crystal & space group & method & net magnetic moment μ [Bohr magnetons per atom] & lab value \\
\hline
Cs2Be2O8P2 & C2/m, monoclinic & r2SCAN+rVV10 & 0.00 & - \\
TlSbO3 & Fd-3m & r²SCAN & 0.00 & - \\
VLiO2F2 & P21/c, monoclinic & r²SCAN & 0.00 & - \\
Ga2Co3Fe12Th2 & R-3m, rhombohedral & r²SCAN & 1.81 & - \\
Ni5NaO6 & C2/m, monoclinic & r²SCAN & 0.08 & - \\
TaTeI & R3m, rhombohedral & r²SCAN & 0.00 & - \\
V2Cs2HBr5 & Ama2, orthorhombic & r2SCAN+U & 0.00 & - \\
MgNiFe4O8 & C2/m & r2SCAN+U & 0.14 & MgNiFe4O8 (alloy, Fd-3m): saturation moment per atom 0.2132 μB (nanostructure, 5 K, SQUID saturation magnetization) \\
VFe2O5 & C2/c, monoclinic & HSE06 & 0.00 & - \\
TaTlCs2S4 & Cmc21, orthorhombic & r²SCAN & 0.00 & - \\
Ni14La2Si3 & R32, rhombohedral & r²SCAN & 0.00 & - \\
K2Ag2SnS4 & Fddd & r2SCAN+rVV10 & 0.00 & - \\
AcNaCs2Cl6 & Fm-3m, cubic & HSE06 & 0.00 & - \\
SrBaCs2I6 & P21/m, monoclinic & r2SCAN+rVV10 & 0.00 & - \\
o-MAX AlMo2TiC2 & - & r²SCAN & 0.00 & - \\
CoReSi & Imma, orthorhombic & r²SCAN & 0.00 & - \\